Computed values

formula & space group & case & theory & remark & result & experiment \\
\hline
rhombohedral ordered GaTe$_{0.25}$Se$_{0.25}$S$_{0.5}$ & #160 & - & PBE+D3(BJ) & - & formation energy from the elements -0.53 eV atom⁻¹ & - \\
hexagonal AuLaO$_2$ & #187 & - & RPBE & doubtful: it includes the strain energy of another functional's geometry & formation energy from the elements -1.60 eV atom⁻¹ & - \\
15R-zinc(II) sulfide & #160 & - & GGA-PBE & - & orientationally averaged effective hole mass (harmonic average) 0.389 m₀ & ZnS (phase not stated): hole mass 0.57 m_e (weighted average) \\
WCoNiSi6 & P3m1 & at 2.5 GPa & GGA-PBE & - & average volume per atom 13.8 A^3/atom & - \\
tetragonal Ba$_2$O$_6$RuTi & #123 & -1% biaxial strain in the (001) plane & GGA-PBE & doubtful & largest atomic spin magnetic moment 0.280 Bohr magnetons & - \\
rhombohedral FeNiOS & #160 & - & GGA-PBEsol & doubtful & magnetic moment per atom 0.56 μ_B/atom & - \\
tetragonal Ge$_3$Ta$_5$ & #140 & -1% uniaxial strain along [110] & GGA-PBE & - & DOS near E$_F$ (about ±0.4 eV) 0.383 states/eV per atom; strain energy 1.455 meV/atom; uniaxial stress σ (positive in tension) -2.799 GPa & - \\
orthorhombic NbSi$_4$Ti & #22 & on the lattice of HfTiSi4 & GGA-PBEsol & - & ⟨d$_{NN}$⟩ 2.577 Å; average nearest-neighbor distance at the 10-coordinate Nb site 2.736 Å & - \\
GeSn2Zn3O6 & Pmm2 & at 6 GPa & PBE+D3(BJ) & - & average volume per atom 13.1 A^3/atom & - \\
tetragonal HfO$_8$SiZn$_4$ & #82 & - & MACE-MPA-0 (machine-learned potential) & - & formation energy from the elements -2.20 eV atom⁻¹ & - \\
ThGeO4 & I41/a & - & r²SCAN & doubtful & orientationally averaged effective hole mass (harmonic average) 1.679 m₀ & - \\
tetragonal ordered InP$_{0.2}$As$_{0.8}$ & #82 & -1% uniaxial strain along [100] & PET-MAD-S 1.6+D3(BJ) (machine-learned potential) & - & strain energy 0.368 meV/atom; uniaxial stress σ (positive in tension) -0.458 GPa & - \\
TiNbC2 & R-3m & - & GGA-PBE & - & DOS near E$_F$ (about ±0.2 eV) 0.322 states/eV per atom; average band velocity magnitude at E$_F$ 6.055 10⁵ m/s & - \\
CsCl-type RuSi & - & -1.6% biaxial strain in the (001) plane & PET-OMat-S (machine-learned potential) & without LO-TO splitting & ω$_{max}$(Γ) 254 cm⁻¹ & - \\
cubic sodium hexafluorobismuthate & #225 & - & GGA-PBEsol & - & CBM effective mass 1.10 m₀ & - \\
orthorhombic Co$_2$NiRu & #65 & - & MACE-MPA-0 (machine-learned potential) & - & average volume per atom 11.9 A^3/atom & - \\
rhombohedral zinc silicon nitride & #160 & - & HSE06@PBE & - & computed bandgap energy 2.18 eV & - \\
orthorhombic ordered Zn$_{0.75}$Hg$_{0.25}$S$_{0.25}$Te$_{0.75}$ & #25 & - & LDA & - & average volume per atom 26.5 A^3/atom & - \\
rhombohedral ordered Mg$_{0.25}$Zn$_{0.75}$O & #160 & - & mBJ & - & computed direct gap E$_g$,dir 2.871 eV & Mg0.25Zn0.75O (alloy, P63mc): band gap 3.83 eV (film, optical absorption) \\
B2 iron monoaluminide & - & - & revPBE & - & DOS near E$_F$ (about ±0.2 eV) 1.052 states/eV per atom; average band velocity magnitude at E$_F$ 3.279 10⁵ m/s; spin polarisation near the Fermi level -73.14 %; largest atomic spin magnetic moment 0.706 Bohr magnetons & ordered moment 0 μB (for Fe) \\
gamma-aluminium hydride & - & +2% uniaxial strain along [100], other dimensions held & SevenNet-0 (machine-learned potential) & - & strain energy 0.814 meV/atom; uniaxial stress σ (positive in tension) 1.322 GPa & - \\
tetragonal CoPtTi$_2$ & #123 & - & SCAN & doubtful & average band velocity magnitude at E$_F$ 3.199 10⁵ m/s & - \\
orthorhombic ordered In$_{0.5}$Ga$_{0.5}$P$_{0.75}$Sb$_{0.25}$ & #38 & +1% biaxial strain in the (010) plane & GGA-PBEsol & - & lattice parameter a 4.126 Å; b 8.209 Å; c-axis length 11.84 Å; crystal density 4.836 g/cm³; ⟨d$_{NN}$⟩ 2.473 Å; shortest center-to-vertex distance in the P coordination polyhedron 2.402 Å & - \\
PdNi3 & P4/mmm & -2.4% uniaxial strain along [110] & CHGNet 0.3.0 (machine-learned potential) & - & strain energy 2.321 meV/atom; uniaxial stress σ (positive in tension) -2.421 GPa & - \\